Computed values

[r²SCAN] L11 PtCu [R-3m, rhombohedral], at 3 gigapascals: volume = 13.5 Å³/atom
[GFN1-xTB (tight binding)] zinc-blende boron phosphide, under biaxial strain of +0.75% in the (110) plane: volume = 12.1 Å³/atom; vs measured: unstrained BP (F-43m): volume = 11.68 Å³/atom (diffraction)
[r²SCAN] lead(IV) sulfide [P42/mnm, tetragonal]: volume = 26.6 Å³/atom
[MACE-MPA-0 (machine-learned potential)] Ru3Cu [P-6m2, hexagonal]: volume = 13.5 Å³/atom
[PET-OMat-S (machine-learned potential)] InBN2 [P-4m2, tetragonal]: volume = 10.2 Å³/atom
[PBE+D3(BJ)] beta′-MgAg: volume = 17.5 Å³/atom; vs measured: volume = 18.16 Å³/atom (diffraction)
[LDA] A15 V3Ir [Pm-3n]: volume = 12.9 Å³/atom; vs measured: volume = 13.70 Å³/atom (diffraction)
[EAM (force field)] C15 ZrW2, under biaxial strain of -1% in the (110) plane: volume = 18.3 Å³/atom; vs measured: unstrained ZrW2 (Fd-3m): volume = 18.36 Å³/atom (diffraction)
[PBEsol] niccolite (nickel arsenide): volume = 13.9 Å³/atom; vs measured: volume = 14.07 Å³/atom (diffraction)
[PBEsol] TiTaAl2 [I4/mmm]: volume = 16.0 Å³/atom
[PBEsol] tetragonal SiS2 [I-42d]: volume = 21.7 Å³/atom; vs measured: volume = 21.34 Å³/atom (diffraction)
[PET-OMat-S (machine-learned potential)] Ta2Re3 [R-3m, rhombohedral]: volume = 16.2 Å³/atom
[GFN1-xTB (tight binding)] α-tin, uniaxial strain ε = -0.8% along [110]: volume = 34.3 Å³/atom; vs measured: unstrained Sn (Fd-3m): volume = 34.19 Å³/atom (diffraction)
[r²SCAN] ScAuGe [P63mc], -4.5% biaxial strain in the (0001) plane: volume = 17.8 Å³/atom; vs measured: unstrained ScAuGe (P63mc): volume = 18.34 Å³/atom (diffraction)
[PW91] AgAl [P63/mmc, hexagonal]: volume = 17.2 Å³/atom; vs measured: AgAl (R-3m): volume = 17.18 Å³/atom (diffraction)
[PBEsol] IrAg [P-6m2, hexagonal]: volume = 15.2 Å³/atom
[PET-OMAD-S (machine-learned potential)] B2 YTl: volume = 26.0 Å³/atom; vs measured: volume = 26.39 Å³/atom (diffraction)
[PET-MAD-S 1.6 (machine-learned potential)] rock-salt zirconium nitride [Fm-3m, cubic]: volume = 12.2 Å³/atom; vs measured: volume = 11.99 Å³/atom (diffraction)
[r²SCAN] GaBAs2 [P-4m2, tetragonal], under biaxial strain of +2.4% in the (001) plane: volume = 18.6 Å³/atom
[PBE] aluminum, uniaxial strain ε = +2% along [001]: volume = 16.6 Å³/atom; vs measured: unstrained Al (Fm-3m): volume = 16.41 Å³/atom (diffraction)
[r²SCAN] AlB2-type titanium diboride: volume = 8.5 Å³/atom; vs measured: volume = 8.59 Å³/atom (diffraction)
[PBE] WMo2Pt [P4/mmm]: volume = 15.6 Å³/atom
[PET-MAD-S 1.6 (machine-learned potential)] cubic barium chloride: volume = 32.9 Å³/atom; vs measured: volume = 32.95 Å³/atom (diffraction)
[PET-OMAD-S (machine-learned potential)] rhombohedral potassium niobate [R3m, rhombohedral], at 2 gigapascals: volume = 12.7 Å³/atom; vs measured: KNbO3 (P4mm) at ambient pressure: volume = 12.98 Å³/atom (diffraction)
[SCAN] copper(I) oxide [Pn-3m, cubic]: volume = 12.7 Å³/atom; vs measured: volume = 12.97 Å³/atom (diffraction)
[LDA] rock-salt barium selenide [Fm-3m, cubic]: volume = 34.2 Å³/atom; vs measured: volume = 35.94 Å³/atom (diffraction)
[GFN1-xTB (tight binding)] tungsten: volume = 17.1 Å³/atom; vs measured: volume = 15.85 Å³/atom (298 K, diffraction)
[PBEsol] NaLi2Co3O6 [C2/m, monoclinic]: volume = 8.4 Å³/atom
[PBE+D3(BJ)] zinc-blende ZnS [F-43m], -1% uniaxial strain along [111]: volume = 19.3 Å³/atom; vs measured: unstrained ZnS (F-43m): volume = 19.09 Å³/atom (diffraction)
[PET-MAD-S 1.6+D3(BJ) (machine-learned potential)] hexagonal lithium phosphide [P63/mmc, hexagonal]: volume = 14.2 Å³/atom; vs measured: volume = 14.63 Å³/atom (167 K, diffraction)
[r²SCAN] ordered Ga0.5Al0.5N [P4/mmm, tetragonal]: volume = 8.9 Å³/atom
[SevenNet-0 (machine-learned potential)] LuAuSn [P63mc, hexagonal]: volume = 23.4 Å³/atom; vs measured: LuAuSn (F-43m): volume = 23.58 Å³/atom (diffraction)